Relaxed structures from a DFT study of Ta on Si's site in Si3N4 (P63/m)

They can include metastable forms and reference structures, such as a clean host or a free molecule. Learned potentials proposed many of the starting structures, and made any amorphous part.

A periodic cell (N48Si35Ta, charge -3), relaxed in r2SCAN with forces of up to 0.14 eV/Å left:
84
Lattice="3.8028 -6.5866 5.8122 -7.6055 0 5.8122 -3.8028 -6.5866 -5.8122" pbc="T T T"
N -2.771 -8.706 -2.177
N -6.226 -6.375 -2.147
Si -3.995 -3.904 -2.095
N -2.416 -4.595 -2.005
N -1.1 -10.984 -0.926
N -8.863 -6.694 -0.811
Si -3.577 -9.218 -0.719
N -5.174 -8.517 -0.707
N -1.361 -6.809 -0.669
Si -6.244 -5.391 -0.704
N -1.34 -1.932 -0.72
Si -1.562 -5.095 -0.642
N -4.822 -4.38 -0.642
Ta 0.099 -11.215 0.742
N -7.675 -8.668 0.714
N -2.77 -8.739 0.732
Si -6.086 -8.062 0.735
Si -1.275 -7.828 0.746
Si -9.315 -7.427 0.741
N -6.181 -6.328 0.746
N -3.755 -2.169 0.735
Si -2.162 -1.459 0.734
N 0.08 -8.812 0.76
N -10.805 -6.366 0.757
N -2.409 -4.619 0.794
Si -3.987 -3.895 0.769
Si -5.404 -11.629 2.102
Si -2.447 -11.978 2.236
N -3.822 -10.943 2.157
Si -3.589 -9.227 2.172
N -5.172 -8.51 2.17
N -1.375 -6.804 2.184
Si -6.25 -5.395 2.197
Si 1.412 -5.409 2.167
Si -1.568 -5.089 2.21
Si -9.257 -4.953 2.243
N -4.823 -4.379 2.198
N 0.008 -4.388 2.215
N -7.59 -4.318 2.23
Si 0.236 -2.67 2.187
Si -7.358 -2.623 2.198
N -1.349 -1.939 2.191
N -8.839 -6.693 2.291
N -1.103 -10.974 2.403
N -6.231 -11.171 3.486
Si -7.802 -10.468 3.576
N -7.57 -8.762 3.638
N -2.78 -8.71 3.63
Si -5.994 -8.079 3.639
Si 1.607 -8.095 3.632
Si -8.928 -7.702 3.65
Si -1.349 -7.735 3.63
N 1.365 -6.386 3.606
N -6.153 -6.35 3.645
N -2.434 -4.624 3.629
Si -4.007 -3.89 3.629
N -3.773 -2.188 3.599
Si -2.196 -1.496 3.648
Si -5.125 -1.103 3.642
N 0.024 -8.772 3.689
N -6.547 -2.128 3.655
Si -5.458 -11.537 5.04
Si 1.355 -5.396 5.034
N -3.791 -10.911 5.055
Si -3.571 -9.217 5.088
N -5.132 -8.491 5.089
N -1.385 -6.769 5.082
Si -6.193 -5.411 5.095
Si -1.604 -5.041 5.077
N -7.588 -4.39 5.111
N -4.816 -4.367 5.064
N -0.024 -4.352 5.072
Si -7.365 -2.672 5.101
N -2.751 -8.723 6.542
Si -6.022 -8.107 6.546
Si -1.339 -7.723 6.531
N -6.148 -6.353 6.536
N 1.392 -6.313 6.542
N -2.456 -4.569 6.485
Si -4.047 -3.775 6.509
N -6.53 -2.301 6.551
N -4.82 -4.369 7.933
N -5.124 -8.491 8.005
N -1.374 -6.77 7.961

A periodic cell (N96Si71Ta, charge -3), relaxed in r2SCAN with forces of up to 0.27 eV/Å left:
168
Lattice="0 13.1731 0 11.4083 6.5866 0 -3.8028 6.5866 -11.6244" pbc="T T T"
N -3.222 6.776 -10.89
N 1.037 11.008 -10.903
N 3.829 10.988 -10.899
Si -2.241 11.627 -10.9
Si 5.427 11.694 -10.898
Si 2.439 12.018 -10.909
N -2.363 13.385 -10.905
N 5.175 13.426 -10.9
Ta 7.673 15.101 -10.895
N 1.316 15.161 -10.917
Si -0.272 15.965 -10.914
N -2.74 17.422 -10.897
N 7.658 17.513 -10.891
N 4.812 17.579 -10.897
N -0.093 17.654 -10.904
Si 1.496 18.258 -10.897
Si 6.303 18.495 -10.89
Si -1.737 18.894 -10.896
N 1.419 19.994 -10.892
N 5.174 21.711 -10.881
Si 3.595 22.436 -10.886
N 2.392 12.97 -9.46
Si -2.412 14.323 -9.46
Si 2.172 14.699 -9.483
N -1.03 15.364 -9.455
Si 3.994 17.093 -9.458
N 2.405 17.798 -9.458
N 6.202 19.521 -9.451
Si -1.668 8.193 -9.389
N -0.002 8.823 -9.405
N 2.776 8.763 -9.441
Si 0.217 10.515 -9.448
N -1.345 11.243 -9.443
N 6.239 11.204 -9.44
Si 5.138 14.341 -9.391
N 3.754 15.376 -9.447
Si 1.34 20.924 -9.44
Si 6.015 21.236 -9.442
N 7.595 21.93 -9.422
Si 7.827 23.647 -9.449
N -1.259 6.45 -9.344
N 6.488 15.338 -9.218
Si -1.343 5.454 -7.987
Si 3.593 9.243 -7.999
N 1.032 11.003 -7.987
N 3.808 10.956 -8.001
Si -2.206 11.647 -8
Si 5.395 11.641 -7.989
Si 2.436 12.011 -8.009
N 5.148 13.345 -7.955
N -2.388 13.375 -8.002
N 1.359 15.124 -8.021
Si -0.216 15.851 -8.018
N 0.016 17.553 -7.958
N 4.802 17.599 -7.996
Si 1.595 18.243 -7.998
Si 6.229 18.588 -8
N 1.436 19.969 -7.98
N 5.177 21.707 -7.99
N 8.64 24.18 -7.993
Si 7.407 15.844 -7.916
N 7.613 17.567 -7.94
N -2.419 8.581 -7.822
N 2.407 12.956 -6.561
Si 2.222 14.68 -6.593
N -1.021 15.344 -6.571
N 3.811 15.363 -6.559
Si 8.99 20.91 -6.559
N -1.38 6.365 -6.49
Si 1.393 7.734 -6.533
Si -1.57 8.088 -6.457
N 0.021 8.777 -6.495
N 2.796 8.752 -6.538
Si 0.219 10.492 -6.541
Si 7.834 10.503 -6.545
N -1.356 11.213 -6.538
N 6.241 11.195 -6.536
Si 5.196 14.324 -6.521
N 6.587 15.345 -6.45
Si 4.017 17.081 -6.547
N 2.436 17.788 -6.54
N 6.203 19.547 -6.54
Si 6.023 21.269 -6.542
N 7.611 21.956 -6.539
N 1.389 15.129 -5.162
N 0.015 4.374 -5.084
Si 1.602 5.057 -5.086
Si -1.365 5.415 -5.059
N 1.42 6.783 -5.08
N 5.185 8.547 -5.09
Si 3.602 9.253 -5.094
N 1.029 10.99 -5.088
N 3.816 10.965 -5.112
N 8.628 10.995 -5.078
Si 5.404 11.647 -5.083
Si 2.434 12.006 -5.108
N 5.223 13.367 -5.071
Si -0.195 15.83 -5.133
N 4.829 17.584 -5.094
N 7.62 17.556 -5.061
Si 9.209 18.237 -5.09
Si 6.236 18.594 -5.092
N 9.008 19.958 -5.109
N 9 15.136 -5.008
Si 7.415 15.835 -5.034
N 2.423 12.953 -3.677
Si 2.234 14.676 -3.715
N -1.022 15.339 -3.715
N 3.826 15.364 -3.678
Si 8.992 20.911 -3.656
N 2.447 4.623 -3.638
N 6.201 6.375 -3.643
Si 1.389 7.734 -3.629
Si 6.018 8.098 -3.634
N 0.011 8.78 -3.611
N 2.787 8.758 -3.65
N 7.606 8.778 -3.639
Si 0.229 10.501 -3.623
Si 7.818 10.495 -3.626
N 6.234 11.197 -3.631
N 10.013 12.953 -3.605
Si 5.199 14.323 -3.623
Si 9.832 14.676 -3.579
N 6.599 15.343 -3.594
Si 4.024 17.081 -3.638
N 10.048 17.79 -3.635
Si -0.199 2.667 -2.252
N 1.385 15.168 -2.35
N 0.009 4.389 -2.214
Si 1.597 5.057 -2.177
Si 6.239 5.429 -2.186
N 1.422 6.787 -2.184
N 5.16 8.538 -2.198
Si 3.585 9.266 -2.192
N 1.036 11.004 -2.175
N 3.816 10.968 -2.228
N 8.604 11.009 -2.174
Si 5.396 11.657 -2.171
Si 2.457 12.041 -2.182
Si 10.034 11.996 -2.152
N 5.237 13.382 -2.178
N 7.611 17.546 -2.172
N 4.835 17.593 -2.194
Si 9.199 18.23 -2.183
N 8.941 19.934 -2.222
N 8.981 15.121 -2.139
Si 7.398 15.831 -2.143
N 10.293 8.744 -0.95
Si 8.939 7.754 -0.785
N 2.774 8.778 -0.752
N 2.537 13.036 -0.824
Si 2.134 14.781 -0.783
N 3.802 15.409 -0.769
Si 4.021 3.929 -0.732
N 2.458 4.654 -0.734
N 6.193 6.385 -0.736
Si 1.392 7.736 -0.726
Si 5.972 8.114 -0.727
N -0.01 8.755 -0.738
N 7.555 8.79 -0.741
Si 0.221 10.473 -0.72
Si 7.796 10.507 -0.712
N 6.206 11.21 -0.712
N 10.006 12.932 -0.702
Si 5.144 14.338 -0.719
Si 9.819 14.648 -0.696
N 6.578 15.352 -0.705
N 10.044 17.795 -0.732

A periodic cell (N48Si35Ta, charge -3), relaxed in HSE06 with forces of up to 0.36 eV/Å left:
84
Lattice="3.8028 -6.5866 5.8122 -7.6055 0 5.8122 -3.8028 -6.5866 -5.8122" pbc="T T T"
N -2.77 -8.709 -2.175
N -6.228 -6.378 -2.145
Si -3.993 -3.903 -2.096
N -2.411 -4.588 -1.999
N -1.095 -10.991 -0.92
N -8.864 -6.692 -0.81
Si -3.577 -9.219 -0.718
N -5.174 -8.519 -0.706
N -1.36 -6.809 -0.668
Si -6.249 -5.393 -0.702
N -1.337 -1.931 -0.721
Si -1.558 -5.094 -0.639
N -4.825 -4.383 -0.645
Ta 0.105 -11.212 0.742
N -7.677 -8.666 0.712
N -2.77 -8.741 0.733
Si -6.088 -8.064 0.735
Si -1.274 -7.829 0.746
Si -9.322 -7.417 0.74
N -6.18 -6.328 0.748
N -3.751 -2.17 0.734
Si -2.158 -1.46 0.733
N 0.076 -8.819 0.76
N -10.796 -6.346 0.752
N -2.411 -4.618 0.794
Si -3.989 -3.894 0.767
Si -5.402 -11.627 2.101
Si -2.449 -11.982 2.239
N -3.819 -10.941 2.155
Si -3.589 -9.226 2.173
N -5.173 -8.51 2.169
N -1.376 -6.805 2.184
Si -6.255 -5.396 2.198
Si 1.411 -5.411 2.166
Si -1.568 -5.089 2.209
Si -9.26 -4.95 2.249
N -4.826 -4.381 2.196
N 0.009 -4.389 2.214
N -7.594 -4.317 2.229
Si 0.238 -2.67 2.187
Si -7.356 -2.622 2.198
N -1.347 -1.939 2.192
N -8.848 -6.691 2.289
N -1.096 -10.984 2.397
N -6.228 -11.164 3.484
Si -7.802 -10.466 3.577
N -7.573 -8.759 3.638
N -2.779 -8.71 3.629
Si -5.995 -8.082 3.637
Si 1.608 -8.1 3.632
Si -8.931 -7.699 3.649
Si -1.348 -7.734 3.632
N -6.155 -6.351 3.646
N 1.365 -6.389 3.605
N -2.434 -4.623 3.628
Si -4.01 -3.891 3.629
N -3.772 -2.19 3.599
Si -2.195 -1.498 3.649
Si -5.122 -1.101 3.64
N 0.023 -8.772 3.687
N -6.544 -2.126 3.655
Si -5.461 -11.535 5.036
Si 1.353 -5.399 5.032
N -3.795 -10.911 5.057
Si -3.571 -9.217 5.088
N -5.135 -8.497 5.087
N -1.384 -6.768 5.082
Si -6.193 -5.413 5.097
Si -1.604 -5.039 5.077
N -7.585 -4.389 5.115
N -4.817 -4.368 5.066
N -0.024 -4.353 5.072
Si -7.362 -2.671 5.101
N -2.749 -8.723 6.542
Si -6.025 -8.114 6.546
Si -1.335 -7.724 6.53
N -6.149 -6.359 6.536
N 1.398 -6.312 6.542
N -2.458 -4.569 6.486
Si -4.049 -3.771 6.511
N -6.529 -2.293 6.551
N -4.823 -4.368 7.936
N -5.126 -8.497 8.004
N -1.371 -6.769 7.958

A periodic cell (N48Si35Ta, charge -3), relaxed in DD-RSH-CAM with forces of up to 0.11 eV/Å left:
84
Lattice="3.8028 -6.5866 5.8122 -7.6055 0 5.8122 -3.8028 -6.5866 -5.8122" pbc="T T T"
N -2.775 -8.714 -2.174
N -6.231 -6.375 -2.142
Si -3.99 -3.904 -2.092
N -2.406 -4.585 -1.996
N -1.09 -10.996 -0.932
N -8.871 -6.703 -0.814
Si -3.582 -9.221 -0.717
N -5.176 -8.516 -0.707
N -1.367 -6.81 -0.669
Si -6.243 -5.39 -0.701
N -1.346 -1.929 -0.722
Si -1.556 -5.095 -0.638
N -4.817 -4.384 -0.64
Ta 0.101 -11.214 0.741
N -7.667 -8.675 0.712
N -2.774 -8.743 0.733
Si -6.088 -8.06 0.736
Si -1.281 -7.824 0.746
Si -9.338 -7.413 0.74
N -10.792 -6.337 0.747
N -6.181 -6.324 0.75
N -3.753 -2.17 0.734
Si -2.164 -1.455 0.734
N 0.075 -8.797 0.76
N -2.404 -4.619 0.795
Si -3.982 -3.895 0.769
Si -5.397 -11.634 2.1
Si -2.445 -11.98 2.241
N -3.817 -10.943 2.155
Si -3.594 -9.227 2.173
N -5.174 -8.506 2.172
N -1.382 -6.806 2.188
Si -6.246 -5.392 2.199
Si 1.414 -5.404 2.164
Si -1.565 -5.091 2.21
N -4.816 -4.381 2.199
N 0.009 -4.387 2.212
N -7.587 -4.319 2.233
Si 0.23 -2.668 2.188
Si -7.363 -2.623 2.198
N -1.354 -1.936 2.193
N -8.859 -6.702 2.292
Si -9.249 -4.959 2.262
N -1.09 -10.993 2.408
N -6.224 -11.166 3.479
Si -7.798 -10.468 3.571
N -7.573 -8.76 3.638
N -2.783 -8.714 3.629
Si -5.998 -8.077 3.638
Si 1.602 -8.095 3.63
Si -1.352 -7.739 3.631
N 1.363 -6.385 3.6
N -6.156 -6.346 3.647
N -2.427 -4.624 3.63
Si -4.001 -3.891 3.63
N -3.772 -2.191 3.6
Si -5.127 -1.109 3.639
N 0.021 -8.773 3.686
Si -8.934 -7.707 3.652
N -6.551 -2.13 3.654
Si -2.199 -1.494 3.651
Si -5.45 -11.545 5.023
Si 1.358 -5.397 5.029
N -3.789 -10.911 5.054
Si -3.576 -9.217 5.087
N -5.138 -8.493 5.087
N -1.386 -6.775 5.082
Si -6.19 -5.405 5.096
Si -1.599 -5.046 5.077
N -7.584 -4.387 5.117
N -4.81 -4.366 5.064
N -0.021 -4.356 5.072
Si -7.371 -2.669 5.101
N -2.755 -8.726 6.542
Si -6.026 -8.102 6.545
Si -1.341 -7.73 6.53
N -6.144 -6.348 6.535
N 1.4 -6.308 6.541
N -2.448 -4.578 6.485
Si -4.037 -3.776 6.509
N -6.544 -2.284 6.551
N -4.818 -4.365 7.931
N -5.13 -8.494 8.003
N -1.372 -6.776 7.957
